BaCoC2O6 (R-3m) (spins ferromagnetic) was studied in HSE06 hybrid DFT, where its total magnetic moment per atom equals 0.3 μ_B/atom.

Gd2CN2O2 (P-3m1) was studied in r2SCAN0, where its calculated electronic band gap equals 5.8 eV.

Al3SbO7 (R3m) (on the lattice of Al3PO7) was studied in rSCAN, where its electron band mass equals 0.57 mₑ.

CsKMoBr6 (F-43m) (on the lattice of CsKUBr6) was studied in PBEsol+SOC, where its near-Fermi-level density of states (DOS, window half-width ≈ 0.2 eV) equals 0.678 states/eV per atom, its maximum local spin moment equals 1.638 Bohr magnetons and its maximum absolute site-resolved orbital moment m_orb equals 0.177 Bohr magnetons.

Within GGA-PBEsol, Mg4SnSe5 (R-3m) is found to have a directionally averaged hole effective mass (harmonic mean) of 0.608 mₑ.

Within GGA-PBEsol, chalcopyrite CdGeAs2 is found to have a V/N of 25 Å³ per atom.

Within CAM-B3LYP, X2-Y2SiO5 (C2/c) (+1.5% biaxial strain in the (010) plane, other dimensions held) is found to have a calculated lowest direct bandgap of 9.547 eV. In experiments on unstrained Y2SiO5 (C2/c), the optical gap is 6.69 eV (8 K).

Within DD-r2SCANH, Ba4YBiO8 (Cmmm) (on the lattice of Ba4YSbO8) is found to have a calculated lowest direct bandgap of 4.563 eV.

Within rev-vdW-DF2, RbPb2F5 (I4/mmm) is found to have a frequency of the lowest Γ-point optical mode (negative values denote imaginary frequencies) of 49.48 1/cm.

FeCu2 (P2_1/m) (+1.5% shear strain between [100] and [010]) was studied in r2SCAN meta-GGA (remark: not the ground state), where its near-Fermi-level density of states (DOS, window half-width ≈ 0.4 eV) equals 0.710 states/eV per atom and its maximum local spin moment equals 2.899 Bohr magnetons.

Eu2O2S (P-3m1) was studied in OFR2, where its total magnetic moment per atom equals 2.4 μ_B/atom.

Within TM, VNbWRu3 (P4mm) (on the lattice of TaNbWRu3) is found to have a near-Fermi-level density of states (DOS, window half-width ≈ 0.2 eV) of 0.943 states/eV per atom.